DFT results

With vdW-DF-C09, we obtain for 4H-gallium selenide a calculated smallest direct gap of 0.745 eV. In the lab, GaSe (P63mc) shows a band gap of 2.3 eV (film, 3 layers, 77 K, scanning tunnelling spectroscopy). With PBE+D3(BJ), we obtain for ordered In₀.₇₅Ga₀.₂₅Se in Cm, #8 (+2.4% uniaxial strain along [010]) a calculated smallest direct gap of 0.154 eV. With SCAN, we obtain for rock-salt silver bromide in Fm3̄m, #225 a calculated smallest direct gap of 3.122 eV. When AgBr (phase not stated) is measured, the smallest direct gap is 4.44 eV (4.2 K, exciton peak plus binding energy, optical absorption). With HSE06, we obtain for SnZrS₄ in P2/m, #10 (remark: doubtful: the step to a band edge, which was taken from another method's bands, may not hold here) a calculated smallest direct gap of 1.305 eV. With HSE06, we obtain for LaYO3 in P3m1 a calculated smallest direct gap of 5.964 eV. Calculations on GaAlSb2 in P3m1 (-1.5% biaxial strain in the (11-20) plane) with LDA yield a calculated smallest direct gap of 0.170 eV. With HSE06@PBE, we obtain for CaCN2 in R-3m a calculated smallest direct gap of 5.591 eV. Calculations on CaHF in F-43m with LAK yield a calculated smallest direct gap of 5.656 eV. Calculations on a 2D form of ZnSnTe₂ (+1.5% biaxial strain in its plane) with HSE06@PBE yield a calculated smallest direct gap of 1.898 eV. Calculations on zinc blende ZnS (+2% biaxial strain in the (001) plane) with PBE yield a calculated smallest direct gap of 2.190 eV. In the lab, unstrained ZnS (sphalerite, F-43m) shows a band gap of 3.54 eV (298 K). With r²SCAN+D3(BJ), we obtain for AlBN₂ in P4̄m2, #115 (+2% biaxial strain in the (110) plane) a calculated smallest direct gap of 3.666 eV. With PBE0@PBE, we obtain for WSSe in P6̄m2, #187 (+4.5% biaxial strain in the (0001) plane) a calculated smallest direct gap of 2.047 eV. When WSSe (alloy, P63/mmc) is measured, the optical gap is 1.77 eV (1 layer, micro-photoluminescence peak). With HSE06@PBE, we obtain for YGaLuN₃ in Imm2, #44 (at 12 GPa) a calculated smallest direct gap of 2.937 eV. With PBE+D3(BJ), we obtain for ordered Cd₀.₅Zn₀.₅SnO₃ in R3, #146 (+1% biaxial strain in the (0001) plane) a calculated smallest direct gap of 1.236 eV. With GW (G0W0@PBE), we obtain for NbNaSe₂ in P6₃/mmc, #194 a calculated smallest direct gap of 1.601 eV. With GW (G0W0@PBE), we obtain for Ga2AlNP2 in Imm2 (at 20 GPa) a calculated smallest direct gap of 1.368 eV. With GW (G0W0@PBE), we obtain for Zn2SnGeO6 in R3 (-4.5% biaxial strain in the (0001) plane) a calculated smallest direct gap of 2.923 eV. With HSE06, we obtain for AlSc₅N₆ in R32, #155 a calculated smallest direct gap of 2.895 eV. Calculations on ordered Ga₀.₅Al₀.₅As₀.₂₅Sb₀.₇₅ in R3m, #160 with mBJ yield a calculated smallest direct gap of 0.963 eV. With HSE06@PBE, we obtain for InAlO3 in R3c (-1% biaxial strain in the (0001) plane) a calculated smallest direct gap of 4.135 eV. With HSE06@PBE, we obtain for magnesium tin nitride (MgSnN₂) in I4̄2d, #122 a calculated smallest direct gap of 2.119 eV. Measurements on MgSnN2 (alloy, Fm-3m) find a band gap of 2.3 eV. With HSEsol, we obtain for a sheet of WS2 (on the lattice of WSe2) a calculated smallest direct gap of 1.741 eV. With optB88-vdW, we obtain for ordered W₀.₅Mo₀.₅Se₂ in Pmma, #51 a calculated smallest direct gap of 1.193 eV. As measured, W0.5Mo0.5Se2 (alloy, P63/mmc) has a smallest direct gap of 1.56 eV (optical absorption at room temperature). With LDA (VWN), we obtain for ordered GeTe₀.₂₅Se₀.₇₅ in R3m, #160 (+3.6% uniaxial strain along [0001]) (remark: doubtful: the gap is so narrow that the bands may be crossed or inverted) a calculated smallest direct gap of 0.139 eV.